Calculated properties

At the PBEsol+DMFT level, cubic ZrRuCo4 in F-43m, #216 (-1% isotropic strain within the (001) plane) shows a largest lasting moment of a d shell in the paramagnet of 0.551 μB, a largest instantaneous moment of a d shell of 1.558 μB and a mass enhancement of the quasiparticles of 1.750.

According to r2SCAN, monoclinic Ru7Si2O12 in C2/c, #15 (remark: doubtful: the cells may be in different spin or electronic states, so their differences needn't come from the stated change; without LO-TO splitting) has a highest zone-center phonon of 921 cm⁻¹.

At the PBEsol level, hexagonal neptunium(III) bromide in P63/m, #176 shows a magnetic moment of 1.0 μB per atom.

According to LDA, cubic ZrMo2 in Fd-3m, #227 (keeping the ZrCo2 lattice) has a lowest optical phonon at the zone centre (negative if imaginary) of 118.1 cm⁻¹.

In the lab, PuPt (CrB type, Cmcm) shows a saturation moment per atom of 0.1 μB (approximate, magnetization). At the PBEsol level, rhombohedral PuPt in R-3m, #166 (remark: not the ground state) shows a magnetic moment of 2.2 μB per atom.

According to PBEsol, RuIn2 in P4/mmm has a bulk modulus of 118 GPa.

According to HSE06+BSE, cubic Rn in Im-3m, #229 (P = 1.5 GPa) has a refractive index at 589 nm with excitons of 1.909.

At the HSE12 level, orthorhombic NaBa2Sr2B3N6 in Fmmm, #69 shows a computed band gap of 3.6 eV.

At the SevenNet-0 (machine-learned potential) level, tetragonal Co5AlCu in I4mm, #107 (remark: without LO-TO splitting) shows a highest zone-center phonon of 365 cm⁻¹.

According to M05-2X, orthorhombic Rb2MgIBr3 in Immm, #71 (P = 3 GPa) has a computed smallest direct gap of 7.723 eV.

Experiment gives Ba2BiTaO6 (R-3) a band gap of 3.2 eV (film, 40 nm, optical absorption). At the DD-RSH-CAM level, rhombohedral Ba2BiTaO6 (P = 4 GPa) shows a computed smallest direct gap of 4.120 eV and a median energy of the optical transitions of 8.917 eV.

According to HSE06, hexagonal CsRbLa2O4 in P-6m2, #187 (-1% uniaxial deformation along [1-100]) has a mean transverse strain of 0.311 %.

According to r2SCAN, trigonal HfTaNbN3 in P3m1, #156 has a volume of 11 Å³ per atom.

According to LDA (VWN), rhombohedral Pd2PtNi3 in R-3m, #166 has a computed band gap of 0.0 eV.

At the LDA level, trigonal SnV2S5Te in P3m1, #156 shows a density of states within about 0.2 eV of the Fermi level of 0.793 states/eV per atom, a spin polarisation near the Fermi level of -12.39 % and a largest spin moment on one atom of 0.259 μB.

According to GFN1-xTB (tight binding), tetragonal HfPt8 in I4/mmm, #139 has an elastic constant C44 of 17.91 GPa, a Poisson's ratio (Hill average) of 0.440, a longitudinal speed of sound in a polycrystal of 3.156 km/s, a transverse speed of sound in a polycrystal of 1.032 km/s and an elastic Debye temperature of 133.3 K.

At the r2SCAN level, Nb2MoIr3Co6 in Pmmm (-1.2% biaxial strain in the (001) plane) (remark: doubtful) shows a volume of 13 Å³ per atom.

Experiment gives unstrained Mn2CoIn (F-43m) a saturation moment per atom of 0.475 μB (polycrystal, 5 K, SQUID). At the SOGGA level, cubic Mn2CoIn in F-43m, #216 (+2.4% isotropic strain within the (001) plane) (remark: doubtful) shows a magnetic moment of 0.4 μB per atom.

According to TASK, tetragonal Ga4AlP5 in I-4m2, #119 (P = 6 GPa) has a median energy of the optical transitions of 5.867 eV.

Measurements on unstrained Ge (P43212) find a volume of 20.45 Å³/atom (diffraction). According to GFN1-xTB (tight binding), tetragonal germanium in P43212, #96 (+1% isotropic strain within the (001) plane) has a volume of 23 Å³ per atom.

At the PET-MAD-S 1.6 (machine-learned potential) level, rhombohedral InSc2Al4N7 in R3m, #160 (+2% isotropic strain within the (0001) plane) shows an energy relative to the unstrained cell of 10.94 meV/atom and a mean in-plane stress, positive in tension of 6.966 GPa.

According to PET-OMAD-S (machine-learned potential), orthorhombic PbSn2MgTe4 in Pmm2, #25 has a formation energy of -0.4 eV per atom.

According to HSE06+D3(BJ), rhombohedral C5N4 in R3c, #161 has a formation energy of 0.7 eV per atom.

Experimentally, unstrained SnS (Pnma) has a volume of 24.31 Å³/atom (diffraction). According to rev-vdW-DF2, orthorhombic stannous sulfide in Imm2, #44 (-2% uniaxial deformation along [001]) has a volume of 24 Å³ per atom.

According to WC, YCrO3 in Pnma (+1.6% uniaxial strain along [100]) (remark: not the ground state) has a magnetic moment of 0.6 μB per atom.

In the lab, unstrained Si (Ia-3) shows a volume of 18.26 Å³/atom (diffraction). According to r2SCAN, BC8 elemental silicon (+3% uniaxial deformation along [110]) has a volume of 19 Å³ per atom.

At the r2SCAN level, tetragonal RbBe4As3 in P4/mmm, #123 shows a volume of 18 Å³ per atom.

According to PBEsol, tetragonal Co3Pd5 in P4/mmm, #123 (-3% isotropic strain within the (001) plane) has a density of states within about 0.2 eV of the Fermi level of 0.946 states/eV per atom, a spin polarisation near the Fermi level of -63.24 %, a largest spin moment on one atom of 1.938 μB, a magnetocrystalline anisotropy (positive for an easy axis) of -0.009 meV/atom, a magnetocrystalline anisotropy per volume (positive for an easy axis) of -0.113 MJ/m³ and an orbital moment of the most magnetic element of 0.095 μB.

At the PBEsol+SOC level, K2PbMnV2O8 in P-3m1 shows a magnetic moment of 0.4 μB per atom.

At the LDA level, C8H8OS2 in P-1 (+1.5% biaxial strain in the (001) plane) shows a computed smallest direct gap of 2.090 eV.

According to HSE06, monoclinic Sc5GeSeS4 in C2/m, #12 (+2.4% isotropic strain within the (010) plane) has a computed band gap of 0.0 eV.

According to HSE06+D3(BJ), monoclinic C5H4N2S2 in P21/m, #11 has an electron effective mass of 1.37 electron masses.